Computed values

PBEsol+D3(BJ) gives a 2D slab of copper(I) iodide (No. 156) (4-layer stack) a m_h* (harmonic average over directions) of 0.488 m_e.
PBE+D3(BJ) gives In6Te2SeS3 (No. 8) a Hill-averaged shear modulus G_H of 13.86 GPa, an isotropic Young's modulus in the Voigt–Reuss–Hill (VRH) scheme of 35.45 GPa, a maximum zone-centre vibrational frequency of the computational cell of 257.3 cm-1, a ΔE_mix vs. R3m In2SeS and R3m In2TeS of -0.971 meV atom⁻¹ and a Poisson's ratio (Hill) of 0.279.
rev-vdW-DF2 gives a Zn-on-Ga substitution in HfZrAuGa3 (No. 160) (substituted fraction x = 1/12) a density of states within about 0.4 eV of the Fermi energy of 0.609 states/eV per atom.
DFT-LDA gives the hexagonal molybdenum phosphide(11-20) surface (t_film = 4.9 Å) (remark: doubtful: it includes the strain energy of another functional's geometry) a surface energy of 2.68 J m-2.
GGA-PBEsol predicts that a neutral Al vacancy in Ti3AlN4 (P3m1) (32-atom cell) has a mean radial displacement of the defect's first coordination shell (positive outward) of 0.329 Å and a maximum host-atom displacement Δr_max of 0.846 Å.
GGA-PBEsol predicts that the LiAgTa2Te6(010) surface (No. 12) (t_film = 5.5 Å) (remark: doubtful: the gap is so narrow that the bands may be crossed or inverted) has a calculated lowest direct band-gap energy E_dir of 0.109 eV.
DFT-LDA predicts that the (010) surface of TaMo (Cmmm) (11.7 Å film) has a density of states within about 0.2 eV of the Fermi energy of 0.843 states/eV per atom.
GGA-PBE gives the B2 nickel monoaluminide(110) surface (t_film = 12.1 Å) an electron work function of 4.70 eV. Experimentally, the (110) surface of NiAl (Pm-3m) has a work function of 4.81 eV (CsCl structure (B2), (110) face, photoemission low-energy cutoff).